Computed values

According to PET-OMAD-S (machine-learned potential), SrPd₂As₂(100) surface (P4/nmm) (film thickness 9.0 Å) has a surface energy per unit area of 0.7 J m-2.

At the HSE06@PBE level, a 2D form of ordered SnPtSe₂.₅S₁.₅ (remark: doubtful: the reference from which the result counts may be unsound) shows an electron affinity χ of 4.4 eV.

At the DFT-r2SCAN level, ferroelectric orthorhombic zirconium(IV) oxide(010) surface (film thickness 15.2 Å) shows an electron affinity χ of 3.4 eV. When ZrO2 (phase not stated) is measured, the electron affinity is 2.07 eV.

At the DFT-PBEsol level, HfZr₂N₄ (Imma) shows an enthalpy of mixing ΔH_mix from the Fd3̄m end members Hf₃N₄ and Zr₃N₄ of -6.381 meV atom⁻¹.

According to vdW-DF-cx, FePtNi₂(110) surface (Pmmm) (film thickness 4.1 Å) has a work function of 5.0 eV.

According to DFT (LDA), Pb replacing Ga in chalcopyrite CGSe (1 of 8 replaced) has an a-axis length of 5.560 angstrom, a c-axis lattice parameter of 11.15 angstrom, a mean dopant-site bond length (CN = 4) of 2.736 angstrom and a relative change in mean atomic volume of 2.686 %.

At the HSE06@PBE level, ordered Ga₀.₅Al₀.₅N(010) surface (Cm) (film thickness 6.3 Å) shows a computed Eg (direct) of 3.597 eV.

At the DFT-PBE level, GaAlO₃(101̄1) surface (R3̄) (film thickness 8.1 Å) shows a VBM depth below vacuum of 7.2 eV.

According to revTPSS, Ti₂PdNiSi₂ (Pmc2₁) has a computed energy gap of 0.0 eV.

At the DFT-PBE level, rubidium tetrachlorocadmate(100) surface (I4/mmm) (film thickness 10.4 Å) shows a VBM depth below vacuum of 6.3 eV.

At the MACE-MPA-0 (machine-learned potential) level, CaF2-type cobalt disilicide(111) surface (film thickness 12.3 Å) shows a surface energy per unit area of 1.5 J m-2.

At the DFT (LDA) level, the (11-20) surface of ZrTiGe2 (P-6m2) (4.0 Å film) shows a density of states N(E) averaged over approximately EF ± 0.2 eV of 1.082 states/eV per atom.

At the vdW-DF2 level, SnSb₂Te₄ (R3̄m) (remark: doubtful: it includes the strain energy of another functional's geometry) shows a formation energy from the elements of -0.1 eV atom⁻¹. Experiment gives it a formation enthalpy of -143.6 kJ/mol (powder, 298 K, EMF of concentration cells).

At the PBEsol+U level, layered perovskite LiLaTiO₄ shows a computed energy gap of 2.8 eV.

At the DFT-PBEsol level, lithium iron arsenide(100) surface (P4/nmm) (film thickness 3.8 Å) (remark: doubtful: it includes the strain energy of another functional's geometry) shows a surface energy per unit area of 1.2 J m-2.

According to r2SCAN+D4, magnesium monoxide(100) surface (P4₂/mnm) (film thickness 8.3 Å) (remark: doubtful: it includes the strain energy of another functional's geometry) has a surface energy per unit area of 1.0 J m-2. In the lab, MgO (NaCl structure, Fm-3m) shows a surface energy of 1.2 J/m² ((100) face, cleavage).

According to vdW-DF-cx, zinc-blende Sn₀.₅Ge₀.₅(110) surface (film thickness: 10.8 Å, termination: H) has a VBM depth below vacuum of 4.5 eV.

According to DFT-PBEsol, a neutral Al-site vacancy (next to 6 Al and 8 Ru) in Ru₂Al₃ (I4/mmm) (45-atom supercell) has a density of states N(E) averaged over approximately EF ± 0.4 eV of 0.408 states/eV per atom.

According to DFT-PBEsol, Zr replacing Ti (site 3 of 3) in Ti₃PtSi₄ (Pm) (1 of 12 replaced) has an a-axis length of 4.935 angstrom, a unit cell dimension b of 3.719 angstrom, a c-axis lattice parameter of 6.397 angstrom, a mean dopant-site bond length (CN = 7) of 2.662 angstrom and a relative change in mean atomic volume of 1.383 %.

According to DFT-PBEsol, Cd₂P₃Cl(001) surface (C2/c) (film thickness 3.8 Å) has a computed Eg (direct) of 1.870 eV.

According to DFT-r2SCAN, ordered Sn₀.₃₇₅Si₀.₆₂₅ (Pm) has a computed energy gap of 0.4 eV.

According to PET-OMat-S (machine-learned potential), elemental tantalum(110) surface (Im3̄m) (film thickness 11.6 Å) has a surface energy per unit area of 2.2 J m-2. When Ta (Im-3m) is measured, the mean surface energy is 2.5 J/m² (solid-vapor, at the melting point).

According to optB86b-vdW, ordered CdS₀.₅Se₀.₅(112̄0) surface (R3̄m) (film thickness 6.0 Å) (remark: doubtful) has a density of states N(E) averaged over approximately EF ± 0.2 eV of 0.378 states/eV per atom.

According to DFT-PBEsol, CoCu(001) surface (Pmmn) (film thickness 10.0 Å) has a density of states N(E) averaged over approximately EF ± 0.2 eV of 0.961 states/eV per atom, a spin polarisation near the Fermi level of -63.89 % and a largest local magnetic moment (spin contribution) of 1.619 μB.